{"formula": "h-BN-type MgO", "case": "started as wurtzite", "xc": "GW (G₀W₀@PBE)", "computed minimum vertical band gap [eV]": 5.840, "lab value": "MgO (Fm-3m): band gap = 7.8 eV"}
{"formula": "Sr4RhNbO8", "sg": "C2/m", "xc": "r2SCAN meta-GGA", "computed minimum vertical band gap [eV]": 1.259}
{"formula": "ordered In0.5Ga0.5AlO3", "sg": "R3", "xc": "GW (G₀W₀@PBE)", "computed minimum vertical band gap [eV]": 4.978}
{"formula": "Ge", "sg": "P43212", "xc": "GFN1-xTB (tight binding)", "computed minimum vertical band gap [eV]": 0.597}
{"formula": "PtTa2P3F3", "sg": "Cm", "xc": "PBE+D3(BJ)", "computed minimum vertical band gap [eV]": 0.645}
{"formula": "ordered Cd0.75Hg0.25Te", "sg": "Pm", "case": "+3% uniaxial strain along [010]", "xc": "HSE06@PBE", "computed minimum vertical band gap [eV]": 0.782, "lab value": "Cd0.75Hg0.25Te (alloy, F-43m): optical gap = 1.15 eV (film, electrodeposited as x = 0.72, annealed at 300 C with Hg loss, optical absorption)"}
{"formula": "CdIn2Se4", "sg": "Aem2", "case": "on the lattice of ZnIn2Se4", "xc": "HSE06@PBE", "computed minimum vertical band gap [eV]": 1.435, "lab value": "unstrained CdIn2Se4 (P-42m): smallest direct gap = 1.72 eV (photocurrent spectral response in a photoelectrochemical cell)"}
{"formula": "Y2InN3", "sg": "P-3m1", "case": "on the lattice of Sc2InN3", "xc": "GW (G₀W₀@PBE)", "computed minimum vertical band gap [eV]": 2.429}
{"formula": "Ta2O5", "sg": "Pmm2", "xc": "HSE06 hybrid DFT", "computed minimum vertical band gap [eV]": 4.067, "lab value": "Ta2O5 (Amm2): band gap = 4.0 eV (powder, diffuse reflectance)"}
{"formula": "InGaAl4N6", "sg": "Cm", "case": "-2.25% uniaxial strain along [010]", "xc": "HSE06@PBE", "computed minimum vertical band gap [eV]": 3.551}
{"formula": "ordered Ga0.5Al0.5N", "sg": "Pmn2_1", "case": "+2.4% uniaxial strain along [100], other dimensions held", "xc": "HSE06@PBE", "computed minimum vertical band gap [eV]": 3.894}
{"formula": "LaLuO3", "sg": "P3m1", "case": "-1.6% uniaxial strain along [0001]", "xc": "AM05", "computed minimum vertical band gap [eV]": 4.476, "lab value": "unstrained LaLuO3 (perovskite, Pnma): optical gap = 5.6 eV"}